When trigonal Al2InP3 in P3m1 (at 8 GPa) is calculated with PBE+D3(BJ), the atomic volume is 20.2 Å³/atom.
When monoclinic Zn8S2Se3Te3 in Pm (-4.5% biaxial strain in the (001) plane) is calculated with PBE, the atomic volume is 23.3 Å³/atom.
When monoclinic CrW3Ta2C6 in Cm is calculated with PET-OMat-S (machine-learned potential), the atomic volume is 10.5 Å³/atom.
We ran PBEsol on monoclinic VTa3O10 in Pm (at 5 GPa) and found that its atomic volume is 13.0 Å³/atom.
We ran PBEsol on cubic InK3F6 in Fm-3m and found that its atomic volume is 18.7 Å³/atom. When InK3F6 (Fd-3) is measured, the volume is 17.36 Å³/atom (diffraction).
We ran rev-vdW-DF2 on hexagonal Al2NP in P-6m2 and found that its atomic volume is 20.4 Å³/atom.
We ran PBE on rhombohedral ordered Si0.5Ge0.5 in R-3m (+1% biaxial strain in the (0001) plane) and found that its atomic volume is 22.5 Å³/atom.
When monoclinic Mg2GeSiN4 in P2_1 (+0.5% biaxial strain in the (010) plane) is calculated with PET-OMAD-S (machine-learned potential), the atomic volume is 11.3 Å³/atom.
When rhombohedral AlGaIn2O6 in R3 (at 6 GPa) is calculated with SevenNet-0+D3(BJ) (machine-learned potential), the atomic volume is 10.7 Å³/atom.
We ran MACE-MPA-0 (machine-learned potential) on orthorhombic AuInO in Cmme and found that its atomic volume is 21.6 Å³/atom.
When Li2MnCoP2 in P-4m2 (-0.5% biaxial strain in the (001) plane) is calculated with PBEsol, the atomic volume is 13.1 Å³/atom.
When rhombohedral Ni3ZnO4 in R-3m (+1% biaxial strain in the (0001) plane) is calculated with PBEsol, the atomic volume is 9.1 Å³/atom.
When monoclinic Ge3Si2C7 in Cm (+1.2% biaxial strain in the (100) plane) is calculated with PET-MAD-S 1.6 (machine-learned potential), the atomic volume is 11.1 Å³/atom.
When trigonal Mg2CdAs2 in P-3m1 is calculated with PBE, the atomic volume is 22.6 Å³/atom.
We ran PBEsol on tetragonal SnInAg2 in P4/mmm and found that its atomic volume is 20.3 Å³/atom.
When L12 Co3W is calculated with PBE, the atomic volume is 11.6 Å³/atom. In the lab, Co3W (P63/mmc) shows a volume of 11.69 Å³/atom (diffraction).
We ran PBE on Ge3Si3N8 in R-3m (+1.5% biaxial strain in the (0001) plane) and found that its atomic volume is 9.6 Å³/atom.
When trigonal Al3P2As in P3m1 (-2.4% biaxial strain in the (0001) plane) is calculated with PET-OMAD-S (machine-learned potential), the atomic volume is 20.5 Å³/atom.
When tetragonal CoLiO2 in P4/mmm is calculated with PBE, the atomic volume is 8.2 Å³/atom. Experiment gives CoLiO2 (R-3m) a volume of 8.06 Å³/atom (diffraction).
When hexagonal PdCo in P-6m2 is calculated with EAM (force field), the atomic volume is 13.2 Å³/atom.
When NbSiO4 in Cmmm is calculated with MACE-MPA-0 (machine-learned potential), the atomic volume is 10.1 Å³/atom.
We ran PBE+D3(BJ) on 2H-SnS2 in P-3m1 and found that its atomic volume is 22.6 Å³/atom.
When monoclinic MoNbTe4 in Cm is calculated with rVV10, the atomic volume is 27.1 Å³/atom.
We ran rev-vdW-DF2 on orthorhombic AlCuSe2 in Amm2 (+1% biaxial strain in the (001) plane) and found that its atomic volume is 20.7 Å³/atom. Measurements on unstrained AlCuSe2 (I-42d) find a volume of 21.54 Å³/atom (diffraction).